rutile (titanium(IV) oxide), at 6 gigapascals | GFN1-xTB (tight binding) | cell volume per atom: 8.9 A^3/atom [measured: TiO2 (P42/mnm) at ambient pressure: volume 10.38 Å³/atom (diffraction)]
trigonal Al2PAs (P3m1), -0.8% axial strain in the [0001] direction | PBEsol (remark: without LO-TO splitting) | top zone-centre optical mode: 417 cm⁻¹
tetragonal Pb2ZrTiO6 (lead zirconate titanate 50/50) (P4mm), biaxially strained by +2.4% in the (001) plane | CHGNet 0.3.0 (machine-learned potential) | energy difference ΔE with respect to the unstrained lattice: 4.608 meV atom⁻¹ | average in-plane normal stress (+ tensile, − compressive): 1.513 GPa
rhombohedral CdZnSn2O6 (R3), -0.5% axial strain in the [11-20] direction | r²SCAN | cell volume per atom: 12.2 A^3/atom
hexagonal Na6MnAs4 (P6_3mc) | PBE | cell volume per atom: 24.9 A^3/atom
Ga7AlP8 (P3m1), -2% biaxial strain in the (0001) plane | PBEsol | hole conductivity effective mass (directional harmonic mean): 0.289 m_e | energy difference ΔE with respect to the unstrained lattice: 10.84 meV atom⁻¹ | average in-plane normal stress (+ tensile, − compressive): -4.291 GPa
B8 beryllium selenide | r²SCAN | mass density: 4.925 g/cm^3 | ⟨dNN⟩: 2.458 angstrom | lattice constant a: 3.514 angstrom | c lattice constant: 5.548 angstrom | minimum Be–neighbor distance d_min: 2.458 angstrom [measured: BeSe (sphalerite, F-43m): density 4.315 g/cm³]
orthorhombic plumbous chloride, biaxially strained by +2.4% in the (010) plane | PET-OMat-S (machine-learned potential) | cell volume per atom: 29.1 A^3/atom [measured: unstrained PbCl2 (Pnma): volume 25.91 Å³/atom (diffraction)]
Mg3Se2S (Imm2) | HSE06@PBE | calculated bandgap energy: 3.54 eV
tetragonal La2TiFeO6 (P4/mmm) | MACE-MPA-0 (machine-learned potential) | cell volume per atom: 12.4 A^3/atom
hexagonal MgCo6Sn6 (P6/mmm) | PET-OMat-S (machine-learned potential) | cell volume per atom: 16.3 A^3/atom
trigonal MgAl2SnO6 (P-3m1), under biaxial strain of -3% in the (0001) plane, other dimensions fixed | PBE+D3(BJ) (remark: doubtful) | calculated bandgap energy: 0.22 eV
trigonal InAl3N3As (P3m1), biaxially strained by +3% in the (0001) plane | PBEsol | out-of-plane strain ε⊥ for the (0001) orientation: -2.277 %
monoclinic Sc2Nb2AuCu (Cm), biaxially strained by +1.5% in the (001) plane | PBEsol | lattice constant a: 11.30 angstrom | unit cell dimension b: 3.053 angstrom | c lattice constant: 6.417 angstrom | mass density: 8.284 g/cm^3 | ⟨dNN⟩: 2.726 angstrom | min. Au–1NN distance: 2.771 angstrom
trigonal Co3Cu (P-3m1), biaxially strained by -1.5% in the (11-20) plane | PBEsol | out-of-plane strain ε⊥ for the (11-20) orientation: 1.304 %
trigonal Cd5HgSe5Te (P3m1) | PET-OMat-S (machine-learned potential) | incompressibility: 41 GPa
antifluorite dipotassium telluride | r2SCAN+D4 | Poisson's ratio (Voigt–Reuss–Hill average): 0.296 | polycrystalline longitudinal elastic wave velocity vl: 3.108 km/s | shear sound speed (polycrystalline): 1.672 km/s | Debye characteristic temperature from elastic data: 156.0 K
rhombohedral InSb3S6 (R3m), shear strain of +4.5% between the [11-20] and [1-100] directions | vdW-DF-C09 | electron effective mass: 0.24 m_e
FeCo3PtNi3 (P4mm), +2% uniaxial strain along [001], other dimensions held | BLYP | magnetic moment per atom: 1.27 μ_B/atom
monoclinic Hf2Nb3CN4 (Cm) | PBEsol | average DOS within approximately ±0.2 eV of the Fermi level: 0.362 states/eV per atom
Cs2CuCrO4 (Cmc21) | PBE+U | formation energy from the elements: -1.69 eV atom⁻¹
AgCu4 (C2/m), +2% biaxial strain in the (100) plane | r²SCAN | longest Ag bond length in the first coordination shell: 2.734 angstrom
L10 iron platinum, biaxially strained by -1.6% in the (001) plane | WC | average DOS within approximately ±0.2 eV of the Fermi level: 0.616 states/eV per atom | average band velocity magnitude at EF: 5.223 10⁵ m/s | near-EF spin polarization: -31.62 % | largest on-site spin moment: 2.788 μ_B | energy difference ΔE with respect to the unstrained lattice: 8.459 meV atom⁻¹ | average in-plane normal stress (+ tensile, − compressive): -6.476 GPa [measured: FePt (P4/mmm): ordered moment 2.8 μB (for Fe, by neutron diffraction, on a bulk sample)]
HfNi2Si2 (I4/mmm), +2% biaxial strain in the (001) plane | PBEsol | average DOS within approximately ±0.2 eV of the Fermi level: 0.478 states/eV per atom | energy difference ΔE with respect to the unstrained lattice: 6.734 meV atom⁻¹ | average in-plane normal stress (+ tensile, − compressive): 4.212 GPa
zinc-blende SiGe | PBEsol | hole conductivity effective mass (directional harmonic mean): 0.146 m_e
monoclinic Sn2Pb2SSe3 (Pm), at 2 gigapascals | rev-vdW-DF2 | electron effective mass: 0.23 m_e
tetragonal MgFeO2 (P4/mmm) | PBE | cell volume per atom: 10.3 A^3/atom
AlN (aluminium nitride), biaxially strained by -0.8% in the (10-10) plane | LDA | lowest ω_opt(Γ) (< 0 if imaginary): 241.1 cm⁻¹ | direction-averaged optical dielectric constant: 4.401 [measured: unstrained AlN (P63mc): electronic permittivity 4.6]
tetragonal LaNbO4 (lanthanum orthoniobate) (P-4m2) | SevenNet-l3i5 (machine-learned potential) | cell volume per atom: 12.9 A^3/atom [measured: LaNbO4 (C2/c): volume 13.95 Å³/atom (diffraction)]
Co3LaB (Pm-3m) | LDA | average DOS within approximately ±0.2 eV of the Fermi level: 0.731 states/eV per atom | near-EF spin polarization: -45.79 % | largest on-site spin moment: 0.259 μ_B
orthorhombic Ta2WMoS8 (Pmm2), under biaxial strain of -3% in the (010) plane, other dimensions fixed | PBE+D3(BJ) | average DOS within approximately ±0.4 eV of the Fermi level: 0.432 states/eV per atom
rhombohedral MoSiC2 (R3m) | r²SCAN (remark: doubtful: it includes the strain energy of another functional's geometry) | formation energy from the elements: 0.21 eV atom⁻¹